Simulation summary

WB₅ (tungsten pentaboride) (P-6m2) | DFT (PBE) | volume: 8.3 Å³/atom
KAgTe (P-6m2) | HSEsol | volume: 31.6 Å³/atom
IrTeBr (P3m1) | r²SCAN+rVV10 | volume: 25.6 Å³/atom
Rh3Be4 (C2/m) | DFT (r2SCAN) | volume: 10.3 Å³/atom
MgCoN (P4₂/mmc) | DFT (r2SCAN) | volume: 12.2 Å³/atom
HgAu₂S₂ (C2/c) | r²SCAN+rVV10 | volume: 24.5 Å³/atom
C4H8PO4N3 (P1) | r²SCAN+D4 | volume: 9.3 Å³/atom; vs expt.: volume 9.61 Å³/atom (293 K, diffraction)
Na₃Ni₅O₁₀Br₂ (P1) | r²SCAN+rVV10 | volume: 14.4 Å³/atom